Calculated properties

A nanosheet of GeSb₂SeTe₃ (-1.2% equibiaxial in-plane strain) was studied in PW91, where its calculated Eg^dir equals 0.632 eV.
Within GW (G0W0 from PBE), tetragonal titanium dioxide [No. 141] (constrained to the HfO₂ lattice) is found to have a calculated Eg^dir of 3.179 eV. Experimentally, unstrained TiO2 (anatase, I41/amd) has a smallest direct gap of 3.5 eV.
rhombohedral SnSi₆Ge₇ [No. 146] (ε_biax = +0.8% in the (0001) plane) was studied in PBEsol, where its calculated Eg^dir equals 1.023 eV.
Within revPBE, orthorhombic HfSnO₄ [No. 65] (ε_biax = -0.8% in the (010) plane) is found to have a calculated Eg^dir of 2.628 eV.
wurtzite boron phosphide [No. 186] was studied in WC, where its calculated Eg^dir equals 2.719 eV. Experiment gives BP (F-43m) a smallest direct gap of 4.25 eV (film, photo- and electroreflectance).
Within PBE0, monoclinic Na₅AgF₆ [No. 10] (+2.4% [100] uniaxial strain) is found to have a calculated Eg^dir of 5.340 eV.
Within HSE06@PBE, WMoO6 [P4mm] (-2% biaxial strain in the (001) plane) is found to have a calculated Eg^dir of 1.803 eV.
monoclinic HfZrCl₈ [No. 3] (ε_biax = +3% in the (001) plane) was studied in HSE06@PBE, where its calculated Eg^dir equals 5.297 eV.